Computed values

| crystal | symmetry | system | method | theoretical band-gap energy [eV] | experimental value |
|---|---|---|---|---|---|
| BaN2 | C2/c | - | AM05 | 0.00 | - |
| Cu2CoI4 | I-42m | - | HISS | 3.18 | - |
| TiVCo2Sb2 | P-4m2 | - | PBEsol | 0.00 | - |
| PbFCl-type LaSeF | P4/nmm | - | r²SCAN | 1.65 | band gap 2.2 eV |
| Sr2IrPtIn4 | Amm2 | keeping the Sr2CoIrIn4 lattice | LDA | 0.00 | - |
| B3NP2 | Imm2 | -3% strain applied along the [010] axis | HSE06 | 1.70 | - |
| LiIrS2 | P-3m1 | - | evGW0@r2SCAN | 1.99 | - |
| Ti2Ni | I4/mmm | biaxially strained by -1.2% in the (001) plane | HSE06 | 0.00 | - |
| Ni2TaAl3 | Cmmm | keeping the Ti2TaAl3 lattice | r²SCAN | 0.00 | - |
| ScZrAuZn | P4mm | - | r2SCAN+D3(BJ) | 0.00 | - |
| Hf3Si5C8 | P3m1 | keeping the Ti3Si5C8 lattice | HSE06 | 1.21 | - |
| Ta3CuAl2 | P2/m | - | HSE06 | 0.00 | - |
| SrCaPt3Cu | R3m | - | HSE06 | 0.00 | - |
| PtTe5 | Cmmm | under an applied pressure of 3 GPa | HSE06 | 0.00 | - |
| Rb2KTlI4 | P2/m | - | RS-DDH | 5.34 | - |
| Cs2Li4PSb | Pmm2 | - | GW (G0W0@r2SCAN) | 1.73 | - |
| Mg3Pd3In | R-3m | - | r2SCAN+SOC | 0.00 | - |
| α-O | C2/m | at 1.5 GPa | sX-LDA | 5.81 | - |
| B4 MgSe | - | biaxially strained by +0.75% in the (11-20) plane | HSE06 | 3.63 | unstrained MgSe (zinc blende, F-43m): band gap 4.05 eV (300 K) |
| CaPd2Sn | R-3m | +4.5% [1-100] uniaxial strain, lateral dimensions fixed | LDA (VWN) | 0.00 | - |
| CrGa2S4 | P-3m1 | +1.5% biaxial strain in the (0001) plane | rVV10 | 0.00 | - |
| CdHg3Te2Se2 | C2 | - | MS2 | 0.00 | - |
| Na2ThAs2 | P-3m1 | - | r²SCAN | 1.62 | - |
| CdSnGeZnO4 | Pm | - | HSE06 | 1.68 | - |